DFT results

1. NbLaO4 (P3121): r²SCAN average volume per atom 19.3 Å³/atom; vs expt.: NbLaO4 (C2/c): volume = 13.85 Å³/atom (diffraction)
2. GaMoLa (Pmmn): r²SCAN formation enthalpy -0.39 eV/atom
3. Cu2MnTiO6 (P-1): r2SCAN+U average volume per atom 10.1 Å³/atom
4. Ta11Te4 (P2/m), no spin: r²SCAN average volume per atom 23.8 Å³/atom